DFT results

At the HSE06 level, pucherite (BiVO4) (remark: without LO-TO splitting) shows a highest phonon wavenumber at q = 0 (without LO–TO splitting) of 951 cm⁻¹. In experiments on BiVO4 (C2/c), the highest zone-centre phonon is 831 cm⁻¹ (295 K, Raman scattering).

At the r²SCAN level, Cs3Sr2F7 (space group I4/mmm) (remark: without LO-TO splitting) shows a highest phonon wavenumber at q = 0 (without LO–TO splitting) of 385 cm⁻¹.

At the PBE0 level, Sr2Hf7O16 (space group R-3) (remark: without LO-TO splitting) shows a highest phonon wavenumber at q = 0 (without LO–TO splitting) of 795 cm⁻¹.

According to HSE06, Zn3Mo2O9 (space group P21/m) (remark: without LO-TO splitting) has a highest phonon wavenumber at q = 0 (without LO–TO splitting) of 1010 cm⁻¹.